{"formula": "Ba₄Ru₃O₁₀", "sg": "Cmce", "xc": "vdW-DF-cx", "spin moment of Ru [μB]": 0.69, "observed": "ordered moment = 1 μB (for Ru, roughly, the largest, on the Ru at the trimers' ends)"}
{"formula": "CaF₂ (calcium fluoride)", "sg": "Fm3̄m", "xc": "LAK", "theoretical band gap [eV]": 7.76, "observed": "band gap = 11.92 eV"}
{"formula": "Hg₃AsS₄Br", "sg": "P6₃mc", "xc": "rVV10", "formation energy [eV/atom]": -0.20}
{"formula": "CdI2-type VCl2", "sg": "P-3m1", "xc": "revPBE+D3", "spin moment of V [μB]": 2.27}
{"formula": "ilmenite-type cobalt titanate", "xc": "r²SCAN+U", "volume [Å³/atom]": 10.3, "observed": "volume = 10.27 Å³/atom (diffraction)"}
{"formula": "matlockite-type barium fluorochloride", "sg": "P4/nmm", "xc": "r²SCAN+D3", "elastic constant C33 [GPa]": 68.4, "elastic constant C44 [GPa]": 21.8, "elastic constant C66 [GPa]": 26.0, "observed": "C33 = 65.6 GPa (sound velocities), C44 = 20.4 GPa (sound velocities), C66 = 23.8 GPa (sound velocities)"}
{"formula": "RuB2-type osmium diboride", "xc": "rVV10", "lattice constant a [Å]": 2.905, "lattice constant b [Å]": 4.719, "lattice constant c [Å]": 4.115, "observed": "a = 4.685, b = 2.873, c = 4.077 Å (orthorhombic, powder XRD, on the paper's own axes)"}
{"formula": "B3 aluminum arsenide", "xc": "vdW-DF2", "lattice constant a [Å]": 5.828, "observed": "a = 5.656 Å (zinc blende)"}
{"formula": "chalcopyrite cadmium germanium phosphide", "case": "on the r2SCAN structure", "xc": "r²SCAN with spin-orbit coupling", "remark": "by independent particles and with the shift to HSE06's gap, at long wavelengths", "refractive index": 3.17, "birefringence": 0.00757, "observed": "refractive index = 3.15 (chalcopyrite, at 10600 nm), size of the birefringence = 0.0135 (at 2100 nm, optically positive, prism)"}
{"formula": "LaAu2Ge2", "sg": "I4/mmm", "xc": "SCAN", "formation energy [eV/atom]": -0.79}
{"formula": "AlB2-type ZrB2", "sg": "P6/mmm", "xc": "r²SCAN", "lattice constant a [Å]": 3.168, "lattice constant c [Å]": 3.551, "observed": "a = 3.169, c = 3.53 Å (hexagonal)"}
{"formula": "Eu₂O₂(SO₄) (europium oxysulfate)", "sg": "C2/c", "xc": "r²SCANh", "Debye temperature [K]": 405, "observed": "Debye temperature = 360 K (powder, calorimetric, common value for Y, La, Eu compounds, ±50 K)"}
{"formula": "B2 LaMg", "sg": "Pm-3m", "xc": "r²SCAN+rVV10", "formation energy [eV/atom]": -0.12, "observed": "formation enthalpy = -5.7 kcal/mol (298 K)"}
{"formula": "YbAgGe", "sg": "P6̄2m", "xc": "revPBE", "formation energy [eV/atom]": -0.47}
{"formula": "hexagonal close-packed osmium", "xc": "MS2", "volume [Å³/atom]": 13.8, "observed": "volume = 13.99 Å³/atom (diffraction)"}
{"formula": "RbClO3", "sg": "R3m", "xc": "vdW-DF2", "formation energy [eV/atom]": -0.77, "observed": "formation enthalpy = -392.3 kJ/mol, or -0.8132 eV/atom (298 K)"}
{"formula": "hexagonal Pd2Ge", "sg": "P-62m", "xc": "revPBE+D3", "volume [Å³/atom]": 14.5}
{"formula": "Li₂PbGeS₄", "sg": "I4̄2m", "xc": "SCAN", "volume [Å³/atom]": 20.8}
{"formula": "Fe₄O₅", "sg": "Cmcm", "xc": "r²SCAN+D3", "isotropic shear modulus [GPa]": 78.8, "isotropic Young's modulus [GPa]": 210, "isotropic Poisson's ratio": 0.332, "elastic constant C11 [GPa]": 349, "elastic constant C12 [GPa]": 153, "elastic constant C13 [GPa]": 132}
{"formula": "cubic BaSnO3", "sg": "Pm-3m", "case": "on the r2SCAN structure", "xc": "QSGW with the vertex", "theoretical band gap [eV]": 3.72, "observed": "band gap = 3.1 eV (perovskite)"}
{"formula": "Gd(NO₃)(OH)₂", "sg": "P2₁", "xc": "AM05", "volume [Å³/atom]": 10.2, "observed": "volume = 10.11 Å³/atom (296 K, diffraction)"}
{"formula": "hexagonal ReB2", "sg": "P63/mmc", "xc": "r²SCAN+rVV10", "elastic constant C33 [GPa]": 1088, "elastic constant C44 [GPa]": 282, "elastic constant C66 [GPa]": 259, "observed": "C33 = 1023 GPa (hexagonal ReB2 type, 295 K, resonant ultrasound spectroscopy), C44 = 269 GPa (hexagonal ReB2 type, 295 K, resonant ultrasound spectroscopy), C66 = 241 GPa (hexagonal ReB2 type, 295 K, resonant ultrasound spectroscopy)"}
{"formula": "KSb", "sg": "P2₁/c", "xc": "optB86b-vdW", "volume [Å³/atom]": 37.5, "observed": "volume = 37.95 Å³/atom (diffraction)"}
{"formula": "CuCrO2", "sg": "R-3m", "xc": "r²SCAN", "isotropic shear modulus [GPa]": 60.0, "isotropic Young's modulus [GPa]": 161, "isotropic Poisson's ratio": 0.345, "elastic constant C11 [GPa]": 236, "elastic constant C12 [GPa]": 82.1, "elastic constant C13 [GPa]": 139, "observed": "C11 = 242 GPa (experimental value quoted from Aktas et al.)"}